MACE-MPA-0 (machine-learned potential) run on HfZrVN3 (P-3m1) finished: bulk modulus B = 253 GPa
DFT (PBEsol) run on β-silicon nitride (P6_3/m), +1.5% biaxial strain parallel to (11-20) (remark: without LO-TO splitting) finished: highest optical phonon frequency at Γ = 1016 cm-1; vs experiment: unstrained Si3N4 (P63/m): highest zone-centre phonon = 1047 cm⁻¹ (Raman)
PBE+D3(BJ) run on silver finished: cell volume per atom = 17 Å3/atom; vs experiment: volume = 16.87 Å³/atom (diffraction)
DFT (PBE) run on cadmium metastannate (C2/m), -2% biaxial strain parallel to (001) finished: calculated lowest direct band-gap energy E_dir = 0.565 eV; vs experiment: unstrained CdSnO3 (Pnma): band gap = 3.0 eV (powder)
DFT-LDA run on In2GaP3 (P3m1) finished: calculated energy gap = 0.6 eV
DFT (PBE) run on Mo3Se4Te2 (P-3m1) (remark: doubtful: it includes the strain energy of another functional's geometry) finished: formation energy = -0.3 eV/atom
HSE06 hybrid DFT run on TaVMoO8 (Cm), +1% uniaxial deformation along [001] finished: calculated energy gap = 2.3 eV
WC run on BaSr2Hf3O9 (Cmmm), on the lattice of BaSr2Ti3O9 finished: average electron effective mass = 0.41 m_e
r2SCAN meta-GGA run on Ti2MnFe (P4/mmm) (remark: doubtful) finished: D(E) averaged from about 0.2 eV below to about 0.2 eV above E_F = 0.564 states/eV per atom, Fermi-surface average of v_F = 3.870 10⁵ m/s, spin polarization near E_F = -59.77 %, largest local magnetic moment (spin contribution) = 1.481 μ_B
DFT (PBEsol) run on WCrB8 (C2/m), +2.4% biaxial strain in the (010) plane finished: longest center-to-vertex distance in the B coordination polyhedron = 2.329 Å, lattice strain Δd/d_0 of the (010) planes = -1.014 %
DFT (PBEsol) run on cadmium metaarsenate (P-31m), +2% biaxial strain parallel to (0001) finished: lattice strain Δd/d_0 of the (0001) planes = -1.719 %
DFT (PBEsol) run on GaAl2B3N6 (Cm) finished: minimum first-shell distance around Ga = 1.841 Å, longest center-to-vertex distance in the Ga coordination polyhedron = 1.891 Å
DFT (PBEsol) run on Li3Ag (Fm-3m), +2.4% biaxial strain parallel to (001) finished: cell volume per atom = 16 Å3/atom
DFT (PBE) run on Ag2CO3 (C2/m) finished: calculated lowest direct band-gap energy E_dir = 0.398 eV
DFT (PBEsol) run on RhSn (P213) finished: calculated energy gap = 0.0 eV
r2SCAN meta-GGA run on CaCu5 (P6/mmm) finished: cell volume per atom = 15 Å3/atom
DFT (PBE) run on ordered Ge0.5Si0.5O2 (P6_3), -2% biaxial strain parallel to (0001) finished: cell volume per atom = 16 Å3/atom
PET-OMat-S (machine-learned potential) run on zincblende gallium nitride, under 10 GPa pressure finished: bulk modulus B = 210 GPa; vs experiment: GaN (wurtzite, P63mc) at ambient pressure: bulk modulus = 203 GPa
DFT (PBEsol) run on Cu2ZnSnSTe3 (P1), -2.4% uniaxial deformation along [001] (remark: doubtful) finished: D(E) averaged from about 0.2 eV below to about 0.2 eV above E_F = 0.042 states/eV per atom
TPSS run on PtPdNi2Ge4 (Pm), -1% biaxial strain in the (001) plane (remark: doubtful: the average over energy may be far from the value at the Fermi level itself, and can even change the other way) finished: D(E) averaged from about 0.2 eV below to about 0.2 eV above E_F = 0.312 states/eV per atom
r2SCAN+rVV10 run on 1T-tantalum diselenide, -3% biaxial strain parallel to (0001) finished: cell volume per atom = 21 Å3/atom; vs experiment: unstrained TaSe2 (P63/mmc): volume = 21.75 Å³/atom (diffraction)
MEAM (force field) run on L12 PdCu3 (Pm-3m), -1% biaxial strain parallel to (111) (remark: without LO-TO splitting) finished: highest optical phonon frequency at Γ = 222 cm-1
PET-OMat-S (machine-learned potential) run on AgCu4Al5 (C2/m), +1.2% uniaxial strain along [010] finished: cell volume per atom = 15 Å3/atom
DFT-LDA run on Ge2Sn (Imm2) finished: cell volume per atom = 25 Å3/atom
DFT (PBEsol) run on ordered Zr0.5Ti0.5Si2 (F222) finished: longest center-to-vertex distance in the Si coordination polyhedron = 3.290 Å
DFT (PBEsol) run on CaPbZrHfO6 (I-4), lattice fixed to that of SrPbZrHfO6 finished: reciprocal of the direction-averaged inverse hole effective mass = 1.364 m_e
PET-OMAD-S (machine-learned potential) run on C54-titanium disilicide, +3% uniaxial deformation along [001] finished: cell volume per atom = 14 Å3/atom; vs experiment: unstrained TiSi2 (Fddd): volume = 14.14 Å³/atom (diffraction)
DFT-LDA run on Sb8Se6Te5S, nanosheet, +3% equibiaxial in-plane strain (remark: doubtful) finished: electron affinity = 4.4 eV
MACE-MPA-0 (machine-learned potential) run on Ba2LaRuO6 (R-3) (remark: not the ground state) finished: elastic stiffness coefficient c44 = 40.07 GPa, polycrystalline Poisson's ratio ν (Hill average) = 0.389, longitudinal wave velocity of the polycrystalline aggregate = 5.051 km s⁻¹, transverse acoustic velocity v_T in polycrystalline form = 2.152 km s⁻¹, Debye temperature (elastic) = 286.7 K
DFT (PBE) run on Ti2N2O (Cmc2_1) finished: cell volume per atom = 17 Å3/atom
r2SCAN+D3(BJ)-ATM run on SnSiO4 (F-43m) finished: lowest zone-centre optic mode frequency (negative when imaginary) = -119.8 cm-1
DFT-LDA run on beta-lithium aluminide, under 2.5 GPa pressure finished: D(E) averaged from about 0.2 eV below to about 0.2 eV above E_F = 0.165 states/eV per atom, Fermi-surface average of v_F = 5.332 10⁵ m/s